DFT results

At the DD-RSH-CAM level, stannite Cu2ZnGeS4 (No. 121) shows a calculated band gap of 2.2 eV. Experimentally, it has a band gap of 2.25 eV (stannite, 300 K, direct).
At the PET-OMAD-S (machine-learned potential) level, Ga2AlP2As (No. 8) (under uniaxial strain of +0.8% in the [100] direction) shows a volume of 21 Å³ per atom.
At the PET-OMAD-S (machine-learned potential) level, InGeTe2 (No. 166) shows a lowest optical phonon at the zone centre (negative if imaginary) of 71.34 cm⁻¹.
According to PBEsol on HSE06 bands+SOC, GaAl2N3 (No. 164) (6 GPa) has an electron mobility at 300 K (mean over directions) of 551.0 cm²/(V s), an electron mobility at 300 K (in the basal plane) of 534.1 cm²/(V s), an electron mobility at 300 K (along c) of 584.9 cm²/(V s), a hole mobility at 300 K (mean over directions) of 34.49 cm²/(V s), a hole mobility at 300 K (in the basal plane) of 35.97 cm²/(V s) and a hole mobility at 300 K (along c) of 31.54 cm²/(V s).
At the HSE level, Pd4Ge (No. 65) shows an energy of formation of -0.5 eV per atom.
At the rVV10 level, MgThI6 (P-31m) shows an elastic constant C33 of 45.40 GPa, an elastic constant C44 of 3.30 GPa and a Poisson's ratio (Hill average) of 0.287.
According to r²SCAN, TaW2B6 (No. 166) (under uniaxial strain of -0.5% in the [11-20] direction) (remark: without LO-TO splitting) has a top optical phonon of 908 cm⁻¹.
According to LDA, Al4NP2As (No. 25) (+1% uniaxial deformation along [001], cell otherwise fixed) has a calculated band gap of 0.7 eV.
According to vdW-DF, HfVP (No. 189) has a density of states within about 0.2 eV of the Fermi level of 0.790 states/eV per atom, a spin polarisation near the Fermi level of -27.87 % and a largest spin moment on one atom of 0.850 μB.
At the GGA-PBEsol level, Ge2SiC (No. 25) (remark: doubtful: the k-mesh, or the interpolation on it, may be too coarse) shows a volume of 16 Å³ per atom.
According to RPA@r²SCAN, Ti3TaGa2N2 (No. 156) has an energy of formation of -1.1 eV per atom.
At the MACE-MPA-0 (machine-learned potential) level, NbO (No. 187) shows an energy of formation of -1.6 eV per atom. As measured, NbO (Pm-3m) has a formation enthalpy of -418.2 kJ/mol (298 K).
At the GGA-PBEsol level, VWAl (I4mm) shows a volume of 15 Å³ per atom.
At the GGA-PBEsol level, arsenopyrite-type RhP2 (No. 14) shows a volume of 15 Å³ per atom.
According to SCAN+rVV10, HfZrSe2Te2 (No. 164) has an energy of formation of -1.2 eV per atom.
At the HSE level, CoNiAgIr (No. 25) (under uniaxial strain of -1% in the [010] direction) shows a volume of 14 Å³ per atom.
According to GGA-PBEsol, SrYAgSe3 (C2/m) (remark: doubtful) has a mean electronic relative permittivity of 8.243 and a long-wavelength refractive index (mean over directions) of 2.871.
According to EAM (force field), L12 ZrAl3 (fixed ZrPt3 cell) (remark: without LO-TO splitting) has a top optical phonon of 291 cm⁻¹.
According to MACE-MPA-0 (machine-learned potential), VTiGe (No. 189) (remark: without LO-TO splitting) has a top optical phonon of 328 cm⁻¹.
According to LC-ωPBE, SiP (No. 12) (under uniaxial strain of +1.5% in the [010] direction) has a calculated smallest direct gap of 5.801 eV. Measurements on unstrained SiP (Cmc21) find a band gap of 1.71 eV.
According to WC, GaB2P3 (No. 156) (remark: without LO-TO splitting) has a top optical phonon of 745 cm⁻¹.
At the PET-MAD-S 1.6 (machine-learned potential) level, Mo5Al (No. 65) shows a bulk modulus of 190 GPa.
According to PET-MAD-S 1.6 (machine-learned potential), Cs2Ge2BrCl5 (No. 8) (remark: without LO-TO splitting) has a top optical phonon of 310 cm⁻¹.
According to GGA-PBEsol, IrPt (No. 129) (fixed FePt cell) (remark: without LO-TO splitting) has a top optical phonon of 252 cm⁻¹.